K2NaLiI4 in Imma / r²SCAN+rVV10 / mean atoms-in-molecules (AIM) basin volume for K: 22.1 Å3 / mean atoms-in-molecules (AIM) basin volume for Na: 10.3 Å3 / mean atoms-in-molecules (AIM) basin volume for Li: 4.7 Å3 / mean atoms-in-molecules (AIM) basin volume for I: 57.3 Å3
ThOs2B2 in Fddd, orthorhombic / DFT-r2SCAN / C44: 43.6 GPa / C55: 93.3 GPa / C66: 42.2 GPa
SnTe in Pnma, orthorhombic / DFT-HSE06 / calculated direct band gap: 0.94 eV / calculated Eg (with SOC): 0.37 eV / calculated lowest direct bandgap including spin-orbit interaction: 0.81 eV [measured: SnTe (Fm-3m): band gap = 0.2 eV; SnTe (rock salt, Fm-3m): band gap = 0.18 eV]
C9H18Cl4N3O2P3 in P-1, triclinic / r²SCAN+rVV10 / mean net atomic charge of C from Bader analysis: 0.10 e / mean net atomic charge of H from Bader analysis: 0.02 e / mean net atomic charge of P from Bader analysis: 3.48 e / mean net atomic charge of O from Bader analysis: -1.37 e / mean net atomic charge of N from Bader analysis: -2.13 e / mean net atomic charge of Cl from Bader analysis: -0.63 e
NiMnSe2 in P-3m1, trigonal / DFT-r2SCAN / mean atoms-in-molecules (AIM) basin volume for Ni: 11.4 Å3 / mean atoms-in-molecules (AIM) basin volume for Mn: 11.6 Å3 / mean atoms-in-molecules (AIM) basin volume for Se: 24.1 Å3
Zr2VMn3 in R-3m, rhombohedral / DFT-r2SCAN / C11: 206 GPa / C12: 39.9 GPa / C13: 37.5 GPa / C33: 153 GPa / C44: 53.7 GPa / C14: 3.5 GPa
RuBrF3 in Cmmm, orthorhombic / r²SCAN+rVV10 / energy above the convex hull: 21 meV per atom / cohesive energy: 3.72 eV/atom / ρ_calc: 4.78 g cm⁻³
Mg2AuAl3 in P6_3/mmc, hexagonal / DFT-r2SCAN / mean net atomic charge of Mg from Bader analysis: 1.57 e / mean net atomic charge of Au from Bader analysis: -3.59 e / mean net atomic charge of Al from Bader analysis: 0.15 e
Y2CuGa2Ge in P-6m2 / DFT-r2SCAN / occupation n_4p per Ga atom: 2.4 / occupied Ga 4p band centre relative to EF: -2.92 eV / occupation n_4s per Ge atom: 1.4 / occupied Ge 4s band centre relative to EF: -8.85 eV / occupation n_4p per Ge atom: 3.4 / occupied Ge 4p band centre relative to EF: -2.53 eV
C10H4Ba2O9 in C2/c, monoclinic / r²SCAN+rVV10 shifted to the HSE06 gap / n(589 nm) at 7° from c: 1.70 / refractive index at 589 nm nearly parallel to a*: 1.94 / refractive index nb at 589 nm: 1.96
A-site-ordered perovskite BaLaCo2O6 in P4/mmm / DFT-HSE06 / largest absolute integrated magnetization in any Co atomic sphere: 2.82 μB
ZrZnIn in Cmmm, orthorhombic / DFT-r2SCAN / real permittivity ε′ at 633 nm: 3.8 / imaginary permittivity ε″ at 633 nm: 15
BaMg(SO4)2 in R-3, rhombohedral / DFT-HSE06 / calculated direct band gap: 8.23 eV / calculated Eg (with SOC): 8.15 eV
La2W2N5 in P4/mmm / DFT-r2SCAN / G-modulus: 115 GPa / Young's modulus of elasticity: 292 GPa / Poisson's ratio ν: 0.27 / ρ_calc: 9.71 g cm⁻³ / bulk modulus B: 202 GPa / universal anisotropy: 0.66
Tl2P2S6 in Immm, orthorhombic / DFT-r2SCAN / hole effective mass along [001]: 1.0 m0 / hole effective mass along the a axis: 1.3 m0 / effective mass of holes in the b direction: 36 m0
La2Sn3 in P4/mbm, tetragonal / DFT-r2SCAN / zz component of the La electric-field-gradient tensor in its principal axis system: 9.31 ×10²¹ V/m² / asymmetry parameter of the electric field gradient at La: 0.55 / La quadrupolar coupling constant CQ (absolute value): 46.4 MHz / highest pure quadrupole resonance frequency of lanthanum: 9.63 MHz